{"formula": "Cs2PdHg2Cl8", "sg": "C2/m", "xc": "rVV10", "remark": "doubtful", "harmonic average of the effective mass of holes over crystal directions [m_e]": 3.299}
{"formula": "MoSe2", "sg": "C2/m", "measured": "MoSe2 (P63/mmc): band gap 1.09 eV", "xc": "HISS", "calculated E_gap [eV]": 0.00}
{"formula": "WSi8", "sg": "I4/mmm", "xc": "SG4", "calculated E_gap [eV]": 0.00}
{"formula": "Ga6AlPSb6", "sg": "Imm2", "case": "ε_biax = -1% in the (001) plane", "xc": "PET-OMat-S (machine-learned potential)", "strain energy [meV/atom]": 1.466, "⟨σ∥⟩ (tension positive) [GPa]": -0.831}
{"formula": "HgMoO4", "sg": "P2/c", "xc": "TPSS", "effective mass of electrons [m_e]": 0.90}
{"formula": "Ir7Al3", "sg": "C2/m", "case": "-2% biaxial strain in the (010) plane", "xc": "MS-PBEl", "calculated E_gap [eV]": 0.00}
{"formula": "anti-CdI2-type Ta2C", "xc": "AM05", "second-order elastic constant C13 [GPa]": 153.7, "second-order elastic constant C33 [GPa]": 530.5, "second-order elastic constant C44 [GPa]": 140.0, "Poisson's ratio (Voigt–Reuss–Hill average)": 0.269, "vL (polycrystal) [km s⁻¹]": 5.625, "vt (polycrystal) [km s⁻¹]": 3.161}
{"formula": "MgCdZn4Te6", "sg": "P3m1", "xc": "PET-OMAD-S (machine-learned potential)", "formation energy from the elements [eV/atom]": -0.45}
{"formula": "NdGaO3", "sg": "Pm-3m", "measured": "NdGaO3 (Pnma): ordered moment 1.1 μB (for Nd, powder neutron diffraction)", "xc": "DFT (r2SCAN)", "N(E) within ~0.2 eV of EF [states/eV per atom]": 1.512, "spin polarization near EF [%]": 99.94, "maximum spin magnetic moment on a single atom [Bohr magnetons]": 2.732}
{"formula": "NaLiTa2O6", "sg": "R3", "case": "R3-type order, 23% pairs of dissimilar atoms", "xc": "DFT (r2SCAN)", "average volume per atom [Å³/atom]": 12.3}
{"formula": "Ti3CrCN", "sg": "Amm2", "case": "cell parameters taken from Ti3MoCN", "xc": "DFT (PBEsol)", "total magnetic moment per atom [μB per atom]": 0.09}
{"formula": "ScInSn", "sg": "Cmcm", "xc": "DFT (PBEsol)", "N(E) within ~0.2 eV of EF [states/eV per atom]": 0.549}
{"formula": "Na4SeO5", "sg": "I4", "xc": "EV93", "ε∞ (isotropic average)": 2.684, "directionally averaged long-wavelength refractive index": 1.638}
{"formula": "C18H12N2O2", "sg": "C2", "case": "P = 4 GPa", "xc": "r²SCAN+D3(BJ)", "minimum optical phonon frequency ω_min at the Γ point (imaginary modes negative) [1/cm]": 72.12}
{"formula": "BaZn2As2", "sg": "P-3m1", "case": "ε_biax = +1% in the (0001) plane", "measured": "unstrained BaZn2As2 (Pnma): volume 23.19 Å³/atom (diffraction)", "xc": "DFT (PBEsol)", "average volume per atom [Å³/atom]": 23.8}
{"formula": "Pb3HgTe4", "sg": "P-1", "case": "P-1 atomic arrangement", "xc": "PET-OMat-S (machine-learned potential)", "remark": "doubtful: a label or description may not fit the structure that was computed", "energy per atom referenced to the C2/m atomic arrangement [meV/atom]": 0.036}
{"formula": "Zr3Co2Ga3", "sg": "P-62m", "case": "+6.75% [1-100]/[0001] shear strain", "xc": "PBEsol+DMFT", "largest persistent d-electron local moment in the paramagnet [Bohr magnetons]": 0.130, "maximum instantaneous local moment of a d shell [Bohr magnetons]": 1.427, "quasi-particle mass in units of the bare band mass": 1.144}
{"formula": "AgGe2As3", "sg": "Imm2", "xc": "DFT-LDA", "calculated E_gap [eV]": 0.00}
{"formula": "UPd5Al2", "sg": "I4/mmm", "xc": "DFT-LDA", "total magnetic moment per atom [μB per atom]": 0.26}
{"formula": "Y2Si2O7", "sg": "P21/m", "case": "-2% biaxial strain in the (001) plane", "measured": "Y2Si2O7 (P21/m): a = 5.036, b = 8.065, c = 7.327 Å (single crystal, single-crystal X-ray diffraction, on the paper's own axes); unstrained Y2Si2O7 (keiviite, monoclinic, thortveitite group, C2/m): density 4.05 g/cm³", "xc": "DFT (r2SCAN)", "unit-cell edge length a [angstrom]": 4.941, "lattice constant b [angstrom]": 7.912, "c-axis lattice parameter [angstrom]": 7.465, "mass per unit volume [g/cm³]": 4.170, "average distance from each atom to its closest neighbor [angstrom]": 1.723, "d_min(O–first shell) [angstrom]": 1.600}
{"formula": "Zn2Sc3AlO8", "sg": "R-3m", "xc": "SevenNet-l3i5+D3(BJ) (machine-learned potential)", "B0 [GPa]": 158}
{"formula": "Tl2SnCl6", "sg": "Fm-3m", "case": "ε_biax = +1.5% in the (001) plane", "measured": "unstrained Tl2SnCl6 (Fm-3m): volume 27.53 Å³/atom (diffraction)", "xc": "DFT-LDA", "average volume per atom [Å³/atom]": 24.7}
{"formula": "Ti5Hf", "sg": "Amm2", "case": "on the lattice of Ti5Ta", "xc": "MS-PBEl", "N(E) within ~0.2 eV of EF [states/eV per atom]": 1.024}
{"formula": "MoWSi4", "sg": "P4/nmm", "case": "ε_biax = +1% in the (001) plane", "xc": "PBEsol+DMFT", "largest persistent d-electron local moment in the paramagnet [Bohr magnetons]": 0.085, "maximum instantaneous local moment of a d shell [Bohr magnetons]": 1.666, "quasi-particle mass in units of the bare band mass": 1.030}